CoPt₂Ni [P4/mmm] / HSE06 (remark: doubtful: the run may have ended in a false, metastable or unconverged electronic or spin state) / DOS within ~0.2 eV of E_F 0.419 states/eV per atom / degree of spin polarisation around E_F -55.25 % / max. atomic spin moment m_s 2.425 Bohr magnetons
BaRuAs₂ [R3̄m] / optB88-vdW (remark: doubtful) / average Fermi velocity 3.061 10⁵ m/s
ScSnSbTe₄ [R3m], +2% [0001] uniaxial strain, lateral dimensions fixed / rVV10 / energy difference ΔE with respect to the unstrained lattice 2.168 meV/atom / uniaxial tensile stress (negative in compression) 1.006 GPa
TaNbWMo [F4̄3m] / PBEsol / lowest zone-center optical phonon frequency (negative if imaginary) 174.5 cm-1 / electron-phonon coupling constant λ 0.255 / average distance an electron travels between collisions at room temperature 16.86 nm
PdCu₄Bi [F4̄3m] / HSE06 / bulk modulus K 113 GPa
InGaP2 [Cmmm], at 6 GPa / PBEsol (remark: doubtful) / direction-averaged optical dielectric constant 9.812 / long-wavelength refractive index n_∞ averaged over polarisation directions 3.132
post-perovskite MgGeO3 [Cmcm] / HSE06 / theoretical direct band gap 4.819 eV; vs measured: MgGeO3 (Pbca): optical gap = 5.68 eV (polycrystal, 295 K, diffuse reflectance)
TiVO₄ [Pnc2] / HSE06 / net magnetic moment μ 0.2 Bohr magnetons per atom
Zr₂Co₂Ag [Immm], +0.75% biaxial strain parallel to (001) / TM / theoretical energy band gap 0.0 eV
CsMgSb [P4/nmm] / LDA / theoretical energy band gap 0.7 eV
CaPtZnAl₂ [I4mm] / SevenNet-l3i5 (machine-learned potential) (remark: without LO-TO splitting) / top zone-centre optical mode 297 cm-1
V₂Ni₃ [I4/mmm] / HSE06 / DOS within ~0.2 eV of E_F 0.593 states/eV per atom
HfO2 [Pca21] / r²SCAN / lowest zone-center optical phonon frequency (negative if imaginary) 122.0 cm-1 / κ_l,avg (300 K) 11.53 W/m-K / Tr(κ_L)/3 at room temperature with zero isotopic mass variance 11.57 W/m-K; vs measured: HfO2 (monoclinic, P21/c): thermal conductivity = 1.14 W/(m K)
Ba₄PbTe₅ [I4/mmm] / rev-vdW-DF2 (remark: without LO-TO splitting) / top zone-centre optical mode 127 cm-1
Ru₅RhAl₆ [P4/mmm] / LDA / DOS within ~0.4 eV of E_F 0.670 states/eV per atom
SiGeO4 [Cc], -0.8% biaxial strain in the (001) plane / PBEsol / energy difference ΔE with respect to the unstrained lattice 0.398 meV/atom / ⟨σ_∥⟩ (tension positive) -0.510 GPa
Ge₄SSe₂Te [P4/mmm] / PET-OMat-S (machine-learned potential) / lowest zone-center optical phonon frequency (negative if imaginary) -136.2 cm-1
Mo2CuRh [I4/mmm], on the lattice of Mo2IrRh / r²SCAN / basal-plane ρλ 6.403 10⁻¹⁶ Ω m² / ρ_0λ along c 10.28 10⁻¹⁶ Ω m²
LaPd2As2 [I4/mmm] / r²SCAN / mass density 8.502 g/cm³ / mean nearest-neighbour distance 2.691 angstrom / cell length a 4.333 angstrom / cell parameter along the c axis 10.44 angstrom / ⟨d⟩ from the La site to its 16 NNs 3.352 angstrom
SBr [Aea2], at 6 gigapascals / rVV10 (remark: without LO-TO splitting) / top zone-centre optical mode 517 cm-1
hexagonal MnCoGe, +2.4% biaxial strain in (101̄0), no Poisson relaxation / r²SCAN / lowest zone-center optical phonon frequency (negative if imaginary) -119.4 cm-1
Ba2MnTeO6 [Fm-3m] / PBEsol (remark: not the ground state) / net magnetic moment μ 0.5 Bohr magnetons per atom
CaMg5N2Bi2 [I4/mmm] / HSE06 / theoretical energy band gap 0.9 eV
α-zirconium [P6₃/mmc], +4.5% shear, axes [112̄0] and [0001] / sX-LDA / DOS within ~0.2 eV of E_F 0.836 states/eV per atom / average Fermi velocity 3.736 10⁵ m/s